Comparing methods with experiment: lattice constant a

### BeCo2Ge (Fm-3m)
| source | value | notes |
|---|---|---|
| DFT-PBEsol | 5.431 Å | calculated |
| expt. | 5.46 Å | MnCu2Al type (L2_1) |

### NbReSi (P-62m)
| source | value | notes |
|---|---|---|
| DFT-PBE | 6.866 Å | calculated |
| DFT-PBEsol | 6.819 Å | calculated |
| DFT-r2SCAN | 6.831 Å | calculated |
| expt. | 6.719 Å | hexagonal ZrNiAl-type, 300 K, powder XRD |

### ReO3 (P6322)
| source | value | notes |
|---|---|---|
| DFT-r2SCAN | 4.842 Å | calculated |
| DFT-PBEsol | 4.844 Å | calculated |
| expt. | 4.85 Å | powder X-ray diffraction |

### LiNi2P2 (I4/mmm)
| source | value | notes |
|---|---|---|
| DFT-r2SCAN | 3.739 Å | calculated |
| DFT-PBEsol | 3.728 Å | calculated |
| expt. | 3.764 Å | diffraction |

### Ca2NH (Fd-3m)
| source | value | notes |
|---|---|---|
| DFT-HSE06 | 10.07 Å | calculated |
| DFT-r2SCAN | 10.06 Å | calculated |
| expt. | 10.13 Å | rocksalt-based |
| expt. | 10.138 Å | 293 K, diffraction |
| expt. | 10.138 Å | 295 K, X-ray powder diffraction |

### Dy4Ir7Ge6 (Im-3m)
| source | value | notes |
|---|---|---|
| DFT-PBEsol | 8.289 Å | calculated |
| expt. | 8.322 Å | U4Re7Si6 type |

### rhombohedral CsPbF3
| source | value | notes |
|---|---|---|
| DFT-r2SCAN | 6.894 Å | calculated |
| DFT-PBEsol | 6.831 Å | calculated |
| expt. | 6.85 Å | neutron powder diffraction |
| expt. | 6.85 Å | diffraction |

### CdI2-type YbI2
| source | value | notes |
|---|---|---|
| HSE06+D3 | 4.483 Å | calculated |
| expt. | 4.48 Å | CdI2 type (C6) |
| expt. | 4.503 Å | - |
| expt. | 4.504 Å | powder X-ray diffraction |

### YRh2Si2 (I4/mmm)
| source | value | notes |
|---|---|---|
| DFT-PBEsol | 4.013 Å | calculated |
| DFT-r2SCAN | 4.043 Å | calculated |
| expt. | 4.018 Å | powder, X-ray diffraction |

### ErAl2Ge2 (P-3m1)
| source | value | notes |
|---|---|---|
| DFT-PBEsol | 4.194 Å | calculated |
| expt. | 4.178 Å | Al2CaSi2 type, X-ray powder Rietveld |
| expt. | 4.18 Å | trigonal CaAl2Si2-type, 300 K, powder XRD |

### Sr4As2O (I4/mmm)
| source | value | notes |
|---|---|---|
| DFT-r2SCAN | 4.857 Å | calculated |
| DFT-PBE | 4.882 Å | calculated |
| DFT-PBEsol | 4.817 Å | calculated |
| expt. | 4.831 Å | - |

### hexagonal PdTe
| source | value | notes |
|---|---|---|
| DFT-r2SCAN | 4.184 Å | calculated |
| DFT-PBEsol | 4.159 Å | calculated |
| DFT-PBE | 4.214 Å | calculated |
| expt. | 4.152 Å | diffraction |
| expt. | 4.127 Å | NiAs type |
| expt. | 4.152 Å | NiAs-type hexagonal, powder X-ray diffraction |